First-principles data

Q: What does rev-vdW-DF2 give for C10H10AuN2Te8 [P-1, No. 2]?
A: The average volume per atom is 18 Å3/atom.

Q: What does DFT-r2SCAN give for chalcopyrite CuGaS$_2$ [I-42d]?
A: The average volume per atom is 19 Å3/atom.
Experiment gives it a volume of 18.72 Å³/atom (diffraction).

Q: What does DFT-r2SCAN give for CsCrS2O8 [P-3]?
A: The average volume per atom is 15 Å3/atom.

Task: estimate the DFT-r2SCAN result for PtRhScSn [I-4m2].
Answer: average volume per atom 17 Å3/atom

Q: What does HSE06+D3 give for C$_4$H$_8$N$_2$O$_2$Se [P-1]?
A: The average volume per atom is 10 Å3/atom.

Task: estimate the BEEF-vdW result for Nb$_2$V$_3$ [R-3m].
Answer: average volume per atom 15 Å3/atom

Task: estimate the DFT-r2SCAN result for AgBr$_2$H [I4/mcm].
Answer: average volume per atom 21 Å3/atom

Task: estimate the PET-OMat-S (machine-learned potential) result for double perovskite La$_2$NaO$_6$Ta.
Answer: average volume per atom 14 Å3/atom

Q: What does BEEF-vdW give for Au$_4$Si [I4/m]?
A: The average volume per atom is 18 Å3/atom.

Q: What does EAM (force field) give for AuPd [R-3m] (+1.5% (11-20) biaxial strain)?
A: The average volume per atom is 16 Å3/atom.

Task: estimate the DFT-PBEsol result for AlBa$_3$O$_6$Sc [Cmmm].
Answer: average volume per atom 15 Å3/atom

Q: What does r2SCAN+D3(BJ)-ATM+SOC give for BaMg2Si2O7 [C2/c] (+2% uniaxial strain along [100])?
A: The average volume per atom is 13 Å3/atom.
Experiment gives unstrained BaMg2Si2O7 (C2/c) a volume of 13.19 Å³/atom (diffraction).

Task: estimate the r2SCAN-L result for Ag$_2$B [P6$_3$/mmc].
Answer: average volume per atom 15 Å3/atom

Task: estimate the DFT-r2SCAN result for HgCd3TeSe3 [R3m].
Answer: average volume per atom 31 Å3/atom

Task: estimate the Stillinger-Weber (force field) result for Cd$_3$Hg$_2$Te$_6$Zn [Cm] (-1.5% (001) biaxial strain).
Answer: average volume per atom 32 Å3/atom

Q: What does DFT-r2SCAN give for AlGaPSb [P2/m]?
A: The average volume per atom is 25 Å3/atom.

Task: estimate the DFT-r2SCAN result for BeSiSb2 [Fdd2].
Answer: average volume per atom 25 Å3/atom

Q: What does DFT-PBEsol give for AgAlSr$_2$ [P2$_1$/m]?
A: The average volume per atom is 32 Å3/atom.

Q: What does DFT (LDA) give for AlIrLiV [F-43m]?
A: The average volume per atom is 13 Å3/atom.

Task: estimate the PET-OMat-S (machine-learned potential) result for Cu$_2$GeS$_2$Se$_2$Zn [P1].
Answer: average volume per atom 21 Å3/atom

Q: What does SCAN give for Ag$_3$Ba$_2$LiSn$_4$ [P-4m2]?
A: The average volume per atom is 26 Å3/atom.

Q: What does DFT-PBEsol give for H$_6$LaRh [R-3m]?
A: The average volume per atom is 9 Å3/atom.

Task: estimate the optB88-vdW result for La$_3$Te$_4$ [R-3m].
Answer: average volume per atom 38 Å3/atom
In the lab, La3Te4 (I-43d) shows a volume of 31.88 Å³/atom (diffraction).

Q: What does DFT-PBEsol give for As$_4$Ga$_6$InP$_3$ [R3m] (+1% (0001) biaxial strain)?
A: The average volume per atom is 23 Å3/atom.